DFT results

formula; symmetry; system; theory; remark; result; expt.
NiCo5; P2/m; -; optB86b-vdW; -; "density of states within about 0.2 eV of the Fermi level 1.141 states/eV per atom; spin polarisation near the Fermi level -73.45 %; largest spin moment on one atom 1.637 μB"; -
NiC2N2S2; P-1; -; MN15; -; calculated band gap 3.8 eV; NiC2N2S2 (C2/m): band gap 2.5 eV (powder, diffuse reflectance)
Ba3SrSSe3; Pmmm; -; DFT (r2SCAN); -; "mean electronic relative permittivity 4.657; long-wavelength refractive index (mean over directions) 2.158"; -
Cs3PS3; R3m; uniaxial strain ∥ [1-100]: +0.75%; DFT (r2SCAN); -; calculated smallest direct gap 2.862 eV; -
CuAu2Zn3; P4/mmm; -; DFT (r2SCAN); -; volume 15 Å³ per atom; -
CsTiO6Br; P312; -; hybrid DFT (HSE06); -; calculated band gap 2.8 eV; -
β-gallium selenide; P63/mmc; uniaxial strain ∥ [1-100]: -1.5%; DFT (LDA); -; calculated smallest direct gap 0.953 eV; unstrained GaSe (P63/mmc): smallest direct gap 1.97 eV (powder, diffuse reflectance)
In2Al3As2Sb3; R3m; ε_biax = -1.5% in the (0001) plane; DFT-PBEsol; -; volume 28 Å³ per atom; -
InAl3As2Sb2; R3m; -; DFT (r2SCAN); -; lowest optical phonon at the zone centre (negative if imaginary) 41.07 cm⁻¹; -
La2RhZnC; P4/mmm; -; PET-MAD-S 1.6 (machine-learned potential); without LO-TO splitting; highest zone-center phonon frequency 733 cm⁻¹; -
InAl3P2As2; R3m; 4 GPa; DFT (r2SCAN); -; change in volume -4.589 %; -
Ga3NAs2; P3m1; 6 GPa; hybrid DFT (HSE06); -; density of states within about 0.2 eV of the Fermi level 0.062 states/eV per atom; -